First-principles data

Hf6ThBa2O16 (R-3, no. 148); r2SCAN; shear modulus 75 GPa; Young's modulus 197 GPa
GaLa3OS5 (Pnma, no. 62); HSEsol; formation energy -2.32 eV per atom
ScLiSb (P4/nmm, no. 129); r2SCAN+rVV10; volume 24.8 Å³ per atom
calcium scandate (Fd-3m, no. 227), no spin; r2SCAN+U+rVV10; volume 13.2 Å³ per atom; vs measured: CaSc2O4 (Pnma): volume 11.80 Å³/atom (diffraction)
PbSb2O6-type strontium metaantimonate (P-31m, no. 162), neutral O vacancy defect, O-rich; HSE06; formation energy 3.94 eV
Sn2Be2AsP3 (C2, no. 5); HSE06; magnetic moment 0.00 μB per atom
V3GaO8 (Cm, no. 8); r2SCAN+U (remark: the magnetic order is undecided); largest atomic moment 0.86 μB; magnetisation 0.17 T; lead of parallel spins over the best other order 1 meV per magnetic atom
MoNb3Se8 (Pm, no. 6); r2SCAN+rVV10; density 6.37 g/cm³; energy above competing phases 12 meV/atom; cohesive energy 4.93 eV/atom; states at Fermi level 0.14 per eV per atom
SnPd8Ca7Te8O48 (P-3, no. 147); r2SCANh; density 5.45 g/cm³; energy above competing phases 36 meV/atom
CdMgGe2P4 (I-4, no. 82); a search for surface states (r2SCAN) (remark: may differ on a face or cut of like energy); theoretical semilocal surface band gap 1.05 eV
Nb7HfSi8O32 (I-42m, no. 121); HSE06; theoretical band gap 2.29 eV
NbFeAl (Cmcm); BEEF-vdW; volume 14.5 Å³ per atom
Bi2Pt2Pd (R-3m, no. 166); r2SCAN+rVV10; shear modulus 28 GPa; Young's modulus 79 GPa
La35YMo6O72 (P1); r2SCAN; formation energy -3.44 eV per atom
PtLi2 (P6/mmm, no. 191); r2SCAN; magnetic moment 0.00 μB per atom
Cu2PbSiS4 (P3221, no. 154); r2SCAN; bulk modulus 60 GPa
NiThSi (110) (I41md, no. 109), no spin; r2SCAN; work function 3.52 eV
TlGe3SbTe5 (Cm, no. 8); r2SCAN+rVV10; shear modulus 17 GPa; Young's modulus 44 GPa
Hf5ScN6 (C2/m, no. 12), temperature: 1200, phases: crystal; r2SCAN; volume of the crystal at 1200 K, by ab initio dynamics 11.90 Å³ per atom
Zr4BN2 (C2/m), (001) surface; r2SCAN; work function 3.33 eV
GaPSe2S2 (P222, no. 16); HSE06+D3; theoretical band gap 2.55 eV
PtCa2N2 (I4/mmm, no. 139); r2SCAN; density 6.27 g/cm³; energy above competing phases -12 meV/atom; cohesive energy 4.75 eV/atom
Al2Ta (210) (Pnma, no. 62); r2SCAN; surface energy 1.75 J/m²
GaCdSbTe (R3m, no. 160); HSE06; volume 31.9 Å³ per atom
TiLu2O5 (Pnma, no. 62); r2SCAN; magnetic moment 0.00 μB per atom
Bi2TlCa (311) (P4/mmm, no. 123); r2SCAN+rVV10; work function 3.41 eV
AuGe2Si21O48 (C2, no. 5); PBE0 (remark: the magnetic order is undecided); magnetic moment 0.01 μB per atom
Th5Si4 (P41212); r2SCAN; shear modulus 38 GPa; Young's modulus 101 GPa
AlSiTe (R-3m, no. 166); r2SCAN+rVV10; volume 27.2 Å³ per atom
silicon diselenide (P42/nmc, no. 137); HSE06+D3; theoretical band gap 1.80 eV; vs measured: SiSe2 (phase not stated): band gap 2.4 eV
IrHf2 (Fd-3m, no. 227); r2SCAN; volume 19.6 Å³ per atom
CdCu2GeTe2Se2 (C2, no. 5), H interstitial; r2SCAN+rVV10, against HSE06's band edges; defect's deepest level, from the nearer band edge 0.23 eV; defect's donor level, below the conduction-band bottom 0.23 eV; defect's acceptor level, above the valence-band top 0.56 eV; formation energy of interstitial H⁺ at the valence-band top 1.29 eV